Simulation summary

MgAlF5 (C2/c)
functional: r2SCAN+rVV10
lowest optical vibration at Γ: 62 cm⁻¹
highest vibration at Γ, with the longitudinal shift: 846 cm⁻¹

KLiSeO4 (Cc)
functional: at 0 K, r2SCAN
largest clamped Pockels coefficient r: 2.22 pm/V
clamped n³r in the best direction: 8.2 pm/V
largest clamped n³r over the permittivity along the field: 1.56 pm/V

HfGeTe4 (Cmc21)
functional: HSE
calculated least direct gap: 0.77 eV

Mg2NiSn (F-43m)
functional: r2SCAN+rVV10
formation energy: -0.04 eV per atom

h-BN (P63/mmc)
functional: DD-r2SCANH
calculated band gap: 6.69 eV
observed: band gap 6.4 eV (hexagonal, approximate)

PbBrCl3 (C2/m)
functional: r2SCAN+rVV10
lowest optical vibration at Γ: 25 cm⁻¹
highest vibration at Γ, with the longitudinal shift: 319 cm⁻¹

PbBi2O4 (Cmc21)
functional: HSE
calculated least direct gap: 2.68 eV

Ac2Al2I (P63/mmc)
functional: r²SCAN
phonon-limited resistivity at 300 K: 32.0 μΩ cm

Zr2Ga3 (Fdd2)
functional: r²SCAN
volume: 17.9 Å³ per atom
observed: volume 17.85 Å³/atom (diffraction)

RbMg2InCl6 (P63/mmc)
functional: HSE06+D3
calculated band gap: 4.84 eV

RbBiS2 (P21/c)
functional: r2SCAN+rVV10
volume: 31.3 Å³ per atom

LiTiIrPt (F-43m)
functional: r²SCAN
formation energy: -0.84 eV per atom

CdGa2Te2Cl4 (P2/m)
functional: r²SCAN
electronic permittivity: 4.81

ThRh6As4 (P-6m2)
functional: r²SCAN
volume: 15.9 Å³ per atom

Rb2(N3)(OCN) (Fmm2)
functional: the Bethe-Salpeter equation (on r2SCAN's bands)
binding energy of the lowest singlet exciton by the Bethe-Salpeter equation: 3.671 eV
separation of the first bright exciton from the lowest singlet: 2665 meV
total oscillator strength of the first bright exciton: 0.23 per nm³
best-polarised oscillator strength of the first bright exciton: 0.7 per nm³
height of the lowest singlet exciton above the lowest triplet: 1050.2 meV

NiCoMn2O6 (R3)
functional: PET-OMat
rise of pressure for each kelvin at fixed volume and 300 K by a learned potential: 3.82 MPa/K

Pb2Ge10Te11I2 (Cm)
functional: r2SCAN+rVV10
exfoliation energy: 14.8 meV/Å²

Zr2HCl4 (Pm)
functional: r2SCAN, from the Fermi surface
mean plasma frequency: 1.68 eV

ordered Mg0.5Zn0.5TiO3 (R3), wavelength: 1550
functional: at 1550 nm, r2SCAN carried to HSE06's gap by Miller's rule
largest phase-matched effective d at 1550 nm: 2.18 pm/V
phase-matched d²/n³ at 1550 nm: 0.48 pm²/V²
powder's d at 1550 nm: 7.24 pm/V
d for like polarisations at 1550 nm in the best direction: 15.63 pm/V

LiMo2Al5 (P4/mmm)
functional: r²SCAN
magnetic moment: 0.00 μB per atom

BaBi4Te4 (P-3m1)
functional: r2SCAN+rVV10
magnetic moment: 0.00 μB per atom

LaZnAsO (R-3m), temperature: 300
functional: Boltzmann equation in PET-OMat (on a structure that the potential relaxed and DFT didn't)
free path beyond which half of the heat is carried at 300 K by the Boltzmann equation in a learned potential: 48.2 nm

Mg2Ru2Ge (P4/mbm)
functional: r²SCAN
formation energy: -0.24 eV per atom

Hg3Al2S4 (C2/m)
functional: r2SCAN+D4
volume: 23.8 Å³ per atom